First-principles data

We ran r2SCANh on CsSmGeSe₄ (P2₁2₁2₁, No. 19) and found that its formation energy is -1.4 eV/atom.
When CoP3 (Im-3) is calculated with r2SCAN+D4, the formation energy is -0.5 eV/atom. In experiments on it, the formation enthalpy is -64 kcal/mol, or -0.694 eV/atom (298 K).
We ran BLYP on K₂AgVS₄ (Fddd, No. 70) and found that its formation energy is -1.1 eV/atom.
When Ti₂GeC MAX phase is calculated with DFT-r2SCAN, the formation energy is -0.9 eV/atom.
When C14 HfMn₂ (P6₃/mmc, No. 194) is calculated with DFT-HSE06, the formation energy is 0.0 eV/atom. In the lab, it shows a formation enthalpy of -60.9 kJ/mol (powder, high-temperature direct synthesis calorimetry).
We ran DFT-PBE on kagome Fe₃Sn₂ and found that its formation energy is 0.0 eV/atom.
We ran SCAN on YTe3 (Cmcm) and found that its formation energy is -1.0 eV/atom.
When indium(III) arsenide is calculated with BEEF-vdW, the formation energy is -0.2 eV/atom. Measurements on it find a formation enthalpy of -58.6 kJ/mol, or -0.304 eV/atom (298 K).